La3CoGe3 [C2/m]; PBEsol; volume 23 Å³ per atom
C4S6 [P21/c]; r²SCAN+rVV10; volume 19 Å³ per atom; vs experiment: volume = 19.62 Å³/atom (293 K, diffraction)
SrAu3In3 [Pmmn]; r²SCAN+rVV10; volume 23 Å³ per atom
SrAg5 [P6/mmm]; r²SCAN+rVV10; volume 21 Å³ per atom; vs experiment: volume = 21.29 Å³/atom (diffraction)
Rh5B4 [P63/mmc]; r²SCAN; volume 11 Å³ per atom; vs experiment: volume = 10.72 Å³/atom (diffraction)
DyFeCo3Ga [Cccm]; r²SCAN; volume 15 Å³ per atom
trigonal strontium digermanide; r²SCAN; volume 25 Å³ per atom; vs experiment: volume = 25.11 Å³/atom (diffraction)
Y2CuSi [Amm2]; LDA; volume 21 Å³ per atom
molybdenum diarsenide (MoAs2) [C2/m]; r²SCAN; volume 17 Å³ per atom; vs experiment: MoAs2 (C2): volume = 16.77 Å³/atom (diffraction)
calcium tellurate (CaTeO4) [Pbcn]; r²SCAN; volume 14 Å³ per atom; vs experiment: CaTeO4 (Pna21): volume = 16.87 Å³/atom (293 K, diffraction)
CrSbF10 [P21/c]; r²SCAN+U; volume 14 Å³ per atom
BeAl2SiN4 [I-42m]; HSE06+D3; volume 9 Å³ per atom
Zr3GeO8 [I-42m]; PBEsol; volume 11 Å³ per atom; vs experiment: volume = 10.91 Å³/atom (diffraction)
Al16Ti7OsO40 [Fmm2]; r²SCAN; volume 10 Å³ per atom
La2MnVO6 [P21/c]; r²SCAN; volume 12 Å³ per atom
Al31C16SbSe8S8 [P1]; r²SCANh; volume 16 Å³ per atom